Computed values

formula	space group	system	functional	remark	magnetization M [μB per atom]	measured
full-Heusler FeCo2Ga	-	-	PBEsol	-	1.2	net moment = 1.26 μB/atom
orthorhombic TbPdC2	Amm2	-	r2SCAN	-	1.5	-
hexagonal Ni2Mo3O8	P63mc	+2% (0001) biaxial strain, out-of-plane dimension fixed	HSE06	doubtful: a label or description may not fit the structure that was computed	0.3	-
hexagonal Mn3Se4	P63/m	FM ordering	SCAN	-	1.9	-
monoclinic NbFe2Co8	C2/m	shear strain of +5.4% between the [010] and [100] directions	r2SCAN	-	1.6	-
trigonal Cu2FeAlO4	P-31m	-	GAM	-	0.6	-
pyrochlore Y2V2O7	-	under an applied pressure of 1.5 GPa	r2SCAN	-	0.2	-
tetragonal Ca3Cr2O7	I4/mmm	-	PBEsol+SOC	not the ground state	0.3	-